According to vdW-DF-C09, CuPt-ordered In0.5Al0.5P (R3m, #160) (remark: doubtful: it includes the strain energy of another functional's geometry) has a ΔH_f of -0.35 eV/atom.

According to LDA, Pb6ZnSe7 (R-3m) (remark: doubtful: it includes the strain energy of another functional's geometry) has a ΔH_f of -0.47 eV/atom.

According to PET-OMat-S (machine-learned potential), Hg6 Mg1 Ta1 (P-6m2, #187) has a ΔH_f of 0.25 eV/atom.

According to PBE+D4, ordered Al0.625In0.125Ga0.25Sb0.25As0.75 (Pm, #6) (remark: doubtful: it includes the strain energy of another functional's geometry) has a ΔH_f of -0.26 eV/atom.

At the PBEsol level, Co3 Si2 (P-6m2, #187) shows a ΔH_f of -0.42 eV/atom.

At the PET-OMat-S (machine-learned potential) level, ordered Si0.1875Ge0.8125 (P3m1, #156) shows a ΔH_f of 0.02 eV/atom.

At the PBE level, corundum-type In2O3 (R-3c, #167) shows a ΔH_f of -1.50 eV/atom. When it is measured, the formation enthalpy is -925.92 kJ/mol (α, 298 K).

At the PBE level, ordered Ba0.5Ca0.5ZrO3 (P4/mmm, #123) shows a ΔH_f of -3.22 eV/atom.

At the PBE level, Ge1 Si7 Sn4 (Pm, #6) (remark: doubtful: it includes the strain energy of another functional's geometry) shows a ΔH_f of 0.15 eV/atom.

According to PBE, SnGe9 (Imm2) has a ΔH_f of 0.02 eV/atom.

At the PBEsol level, B8 Mn1 Mo1 Zr2 (Pmmm, #47) shows a ΔH_f of -0.67 eV/atom.

At the r2SCAN+SOC level, Se2 Te2 W1 Zr1 (P2/m, #10) (remark: doubtful: it includes the strain energy of another functional's geometry) shows a ΔH_f of -0.59 eV/atom.

At the PBE level, cubic PbTiO3 (started as Pm-3m) (remark: doubtful: it includes the strain energy of another functional's geometry) shows a ΔH_f of -2.26 eV/atom. Experimentally, PbTiO3 (P4mm) has a formation enthalpy of -1195 kJ/mol (298 K).

At the PET-OMAD-S (machine-learned potential) level, Ge2 Hf1 Pb1 (P-4m2, #115) shows a ΔH_f of 0.41 eV/atom.

According to PBE+U, CsRbMn2O3 (Pnma) has a ΔH_f of -1.63 eV/atom.

According to LDA, ordered PbS0.5Se0.5 (Amm2, #38) (remark: doubtful: it includes the strain energy of another functional's geometry) has a ΔH_f of -0.51 eV/atom.

At the PBE level, Cu2In (Amm2) shows a ΔH_f of 0.11 eV/atom. When Cu2In (η, P63/mmc) is measured, the formation enthalpy is -24 kJ/mol.

At the PBEsol level, Hf2 Nb1 O8 Ti1 (Cmm2, #35) shows a ΔH_f of -3.24 eV/atom.

At the PBE level, a nanosheet of Cl1 Ni1 O1 (remark: doubtful) shows a ΔH_f of -0.70 eV/atom.

According to rev-vdW-DF2, PbBeSSe (P63mc) has a ΔH_f of -0.59 eV/atom.

According to SCAN, Ge3 Ni2 Pd4 (Amm2, #38) (remark: doubtful: it includes the strain energy of another functional's geometry) has a ΔH_f of -0.42 eV/atom.

At the PBEsol level, Ba2 O6 Sn1 Ti1 (P4/mmm, #123) shows a ΔH_f of -2.76 eV/atom.

At the WC level, ordered IrGe0.125Si0.875 (Cm, #8) (remark: doubtful: it includes the strain energy of another functional's geometry) shows a ΔH_f of -0.67 eV/atom.

According to r²SCAN, GaAlN2 (Cm) (Cm order with 56% unlike pairs) (remark: doubtful: it includes the strain energy of another functional's geometry) has a ΔH_f of -1.11 eV/atom.

At the PBE+D3 level, cubic perovskite CsPbI3 shows a ΔH_f of -1.31 eV/atom. As measured, CsPbI3 (Pnma) has a formation enthalpy of -538.9 kJ/mol (solution calorimetry in DMSO).

According to vdW-DF, Hf1 O4 Si1 (Cmmm, #65) has a ΔH_f of -3.15 eV/atom. Experiment gives Hf1 O4 Si1 (I41/amd) a formation enthalpy of -2050 kJ/mol (powder, 298 K, drop solution calorimetry).

At the PBE level, Ag3 Ni1 (Cmmm, #65) shows a ΔH_f of 0.18 eV/atom.

According to PBEsol, Al2 O5 Si1 (Cmcm, #63) has a ΔH_f of -2.98 eV/atom. Experiment gives Al2 O5 Si1 (phase not stated) a formation enthalpy of -619.5 kcal/mol (298 K).

According to PET-OMAD-S (machine-learned potential), KNa2BN2 (I4/mmm) has a ΔH_f of -0.55 eV/atom.

According to PBE, Al2 C3 Nb1 (Immm, #71) has a ΔH_f of 0.14 eV/atom.

At the LDA level, C5 Ge3 Pb4 Sn4 (P3m1, #156) (remark: doubtful: it includes the strain energy of another functional's geometry) shows a ΔH_f of 0.95 eV/atom.

According to PBEsol, Hg1 Pb2 Sn2 Te5 (P4mm, #99) has a ΔH_f of -0.14 eV/atom.